Simulation summary

MnVO2 (manganese vanadium oxide) [R-3m] by r2SCAN+U → density 5.45 g/cc, formation energy with respect to competing phases 66 meV per atom
GaOCl [Pmmn] by HSE06 → calculated E_g 5.35 eV
GdNi2Ge2 (gadolinium nickel germanide) [I4/mmm] by r²SCAN → shear modulus G 50.6 GPa, E-modulus 134 GPa
Na2(HF)4F2·H2O [C2] by r2SCAN+rVV10 → calculated E_g 7.03 eV
FeCr3S6 [I41/amd] by r²SCAN → maximum on-site magnetic moment 3.49 μB, magnetic polarization J 0.25 T, energy change from FM to the most stable non-FM ordering -113 meV per magnetic atom
K-Pd-Bi compound K2PdBi2 [Cmcm] by r²SCAN → density 5.82 g/cc, atomization energy per atom 2.55 eV/atom
Nb9Se (niobium selenide) [C2/m] by r²SCAN → calculated E_g 0.00 eV
Rb2NbVBr6 (rubidium niobium vanadium bromide) [P-3m1] by r2SCAN+rVV10 → calculated E_g 1.56 eV
LiCuPdI6 [R3] by r2SCAN+rVV10 → magnetization M 0.00 μ_B/atom
Tl2Cu2ZrS4 [P42/mcm] by r2SCAN+rVV10 → magnetization M 0.00 μ_B/atom
MgTi2O4 [R3m] by r²SCAN → density 4.01 g/cc, formation energy with respect to competing phases 20 meV per atom, atomization energy per atom 6.30 eV/atom, density of states at the Fermi level 0.33 per eV per atom; vs experiment: MgTi2O4 (spinel, Fd-3m): density = 4.05 g/cm³ (pycnometry)
Tl7Mn2F11 (thallium manganese fluoride) [Amm2] by r2SCAN+U → maximum on-site magnetic moment 4.22 μB, energy change from FM to the most stable non-FM ordering -13 meV per magnetic atom
Li2CrVO4 (lithium chromium vanadium oxide) [C2/m] by r2SCAN+U (remark: the magnetic order is undecided) → maximum on-site magnetic moment 2.40 μB, magnetic polarization J 0.16 T, energy change from FM to the most stable non-FM ordering -53 meV per magnetic atom
Mn4FeP3 (manganese iron phosphide) [P6_322], nonmagnetic calculation by PBE → density 7.08 g/cc, atomization energy per atom 4.29 eV/atom, density of states at the Fermi level 0.71 per eV per atom
Cs2FeAuF6 (cesium iron gold fluoride) [I4/mmm] by r2SCAN+U → volume 18.8 A^3/atom
cubic KCoF3 by r2SCAN+U → volume 13.4 A^3/atom; vs experiment: volume = 13.49 Å³/atom (diffraction)